{"compound": "monoclinic Ca4MnO5", "space_group": "C2/m, no. 12", "method": "r²SCAN+U", "net magnetic moment μ [μB per atom]": 0.0}
{"compound": "rhombohedral ordered BiSbTe1.5Se1.5", "space_group": "R3m, no. 160", "system": "temperature: 600, bands: hse06, doping: 19", "method": "Boltzmann transport at a constant relaxation time (r²SCAN's bands fitted to HSE06's, with spin-orbit coupling)", "S (p = 10¹⁹ cm⁻³, T = 600 K, constant τ) [μV/K]": 268, "hole conductivity effective mass at 600 K and a carrier concentration of 10¹⁹ cm⁻³ [m_0]": 0.21, "complexity factor at 600 K under 10¹⁹ cm⁻³ hole doping": 8.5, "peak thermoelectric power factor (PF) for holes at 600 K with a constant relaxation time of 10 fs [μW/(cm K²)]": 39.1, "best-axis power factor S²σ at optimal hole doping at 600 K for a relaxation time of 10 fs [μW/(cm K²)]": 44.8, "p-type power factor anisotropy at 600 K (best-axis peak over worst-axis value at the same doping)": 1.6}
{"compound": "orthorhombic Ag2HgSiSe4 (120)", "space_group": "Pmn2_1, no. 31", "method": "r²SCAN", "E_surf [J m-2]": 0.2}
{"compound": "trigonal MnCoGa", "space_group": "P3m1, no. 156", "method": "r²SCAN", "bandwidth of hyperbolic dispersion [eV]": 0.00, "CIELAB chroma C*ab": 4, "L* value": 76, "a* (CIE 1976 L*a*b*)": 3, "b*": -3, "minimum plasma energy over polarizations [eV]": 2.37}
{"compound": "orthorhombic Ni2ZrGe", "space_group": "Pnma, no. 62", "method": "r²SCAN", "heat of formation [eV atom⁻¹]": -0.6}
{"compound": "GaAl3N4", "space_group": "Pm", "method": "r²SCAN with the gap of HSE06, with independent particles", "k_film(532 nm)": 0.00, "n (film, λ = 532 nm)": 2.09}
{"compound": "zircon-type lutetium vanadate (100)", "method": "r²SCAN+rVV10", "E_surf [J m-2]": 0.8}
{"compound": "rhombohedral Rb2AuCd", "space_group": "R3m, no. 160", "method": "vdW-DF3-opt2", "heat of formation [eV atom⁻¹]": -0.2}
{"compound": "zinc-blende BeSe", "space_group": "F-43m", "method": "r²SCAN", "r2SCAN Boltzmann-transport lattice thermal conductivity κl along the best-conducting direction at 300 K [W m-1 K-1]": 100.24}
{"compound": "cubic Th3In (110)", "space_group": "Pm-3m, no. 221", "method": "r²SCAN+rVV10", "workfunction [eV]": 3.5}
{"compound": "defect chalcopyrite CdAl2Te4", "method": "a thermal average over PBEsol's bands (fitted to HSE06's, with spin-orbit coupling)", "hole conductivity effective mass (HSE06 bands) [m_0]": 0.686}
{"compound": "Y3SbSe2", "space_group": "P-3m1", "method": "r²SCAN", "mean atomic volume [Å^3/atom]": 26}
{"compound": "hexagonal TmRu2", "space_group": "P6_3/mmc, no. 194", "method": "isotropic Eliashberg theory in r²SCAN", "isotropic Migdal–Eliashberg critical temperature [K]": 7.8}
{"compound": "Cu2ZnSnS4", "space_group": "I-4", "method": "r²SCAN", "mean atomic volume [Å^3/atom]": 20, "measured": "volume 20.02 Å³/atom (293 K, diffraction)"}
{"compound": "rhombohedral lead disulfide (PbS2)", "space_group": "R-3m, no. 166", "method": "Boltzmann equation in r²SCAN+rVV10", "Wigner coherence term as a fraction of the total lattice thermal conductivity at 300 K (r2SCAN, Boltzmann transport) [%]": 3.67, "⟨Γ/ω⟩ (phonon BTE, r2SCAN, 300 K) [%]": 3.52, "isotropically averaged lattice contribution to the thermal conductivity at 300 K (vdW-corrected r2SCAN) [W m-1 K-1]": 3.8}
{"compound": "trigonal Y2HfN3", "space_group": "P-3m1, no. 164", "method": "r²SCAN", "net magnetic moment μ [μB per atom]": 0.0}
{"compound": "orthorhombic vanadium(II) oxide (VO)", "space_group": "Pmmn, no. 59", "system": "temperature: 300, mass of: O, mass: 51.0", "method": "Boltzmann equation in the hybrid HSE06, with O's mass set to 51", "remark": "without scattering by spins", "κph,b (300 K, HSE06 BTE, modified mass for one atomic species) [W m-1 K-1]": 59.17, "c-axis lattice thermal conductivity κl at T = 300 K from Boltzmann transport with the HSE06 hybrid functional and a modified mass for one element [W m-1 K-1]": 54.58}
{"compound": "trigonal tin sesquiselenide (Sn2Se3)", "space_group": "P-3m1, no. 164", "method": "optB86b-vdW", "net magnetic moment μ [μB per atom]": 0.0}
{"compound": "tetragonal SrAg12", "space_group": "I4/mmm, no. 139", "method": "r²SCAN", "ρ_calc [g/cm3]": 9.11, "ΔE vs. competing phases [meV atom⁻¹]": 20, "crystal binding energy relative to isolated atoms [eV atom⁻¹]": 2.85, "electronic density of states at the Fermi level N(EF) [per eV per atom]": 0.30}
{"compound": "rhombohedral ordered In1.5Ga0.5O3", "space_group": "R-3, no. 148", "method": "DD-RSH-CAM with spin-orbit coupling", "theoretical band gap Eg [eV]": 4.1}
{"compound": "monoclinic In6Se7", "space_group": "P2_1/m, no. 11", "method": "Boltzmann equation in r²SCAN", "⟨Γ/ω⟩ (phonon BTE, r2SCAN, 300 K) [%]": 9.10}
{"compound": "La3B2N4", "space_group": "Immm", "method": "phonons alone in r²SCAN, at 300 K", "electron λ_mfp (300 K, r2SCAN, any SOC correction applied) [nm]": 14.7, "intrinsic (phonon-limited) resistivity ρ at 300 K [μΩ-cm]": 31.81}
{"compound": "CaBe2N2", "space_group": "I4/mcm", "method": "r²SCAN, Reuss's bound at 300 K", "bulk modulus (Reuss bound) at 300 K calculated with r²SCAN [GPa]": 93.9}
{"compound": "LiFeSi2O6", "space_group": "C2/c", "method": "r²SCAN+U", "bulk elastic modulus [GPa]": 120}